crystal	symmetry	theory	remark	volume per atom [Å³/atom]	measured
Zn3As2	P4_2/nmc	OFR2	-	19.9	volume = 20.33 Å³/atom (diffraction)
calciotantite (CaTa4O11)	-	optB88-vdW	-	13.1	volume = 12.81 Å³/atom (diffraction)
SmPd2Al3	P6/mmm	optB88-vdW	-	18.0	volume = 17.76 Å³/atom (diffraction)
BaSm2ZnO5	Pnma	revPBE+D3	-	14.7	volume = 14.59 Å³/atom (diffraction)
fluorite-type SrCl2	Fm-3m	r²SCAN+D4	-	28.2	volume = 28.23 Å³/atom (diffraction)
Pd2Si	P-62m	r²SCAN+D4	-	14.0	volume = 13.94 Å³/atom (diffraction)
CdMoTeO6	P-42_1m	revPBE+D3	D3 may have made this false	14.2	volume = 14.07 Å³/atom (293 K, diffraction)
cubic RbBH4	F-43m	B3LYP	-	14.8	-
3R-AgInO2	-	r²SCAN+D4	-	14.6	volume = 14.63 Å³/atom (diffraction)
sulvanite Cu3NbSe4	P-43m	PBE0	-	23.6	-
B2 ZrCo	-	r²SCAN0	-	17.2	volume = 16.09 Å³/atom (diffraction)
chalcopyrite AgFeSe2	I-42d	PBE+D3	-	22.9	-